[DFT-PBE] RbYS2 (space group R-3m), +1% biaxial strain in the (11-20) plane: unit-cell parameter a = 4.105 angstrom, unit-cell edge length c = 23.26 angstrom, ρ_calc = 3.527 g/cm3, average nearest-neighbor distance ⟨d_NN⟩ = 2.924 angstrom, minimum distance from S to its nearest neighbors = 2.779 angstrom, longest S bond length in the first coordination shell = 2.797 angstrom [experiment: unstrained RbYS2 (R-3m): a = 4.044, c = 22.827 Å (302 K, diffraction)]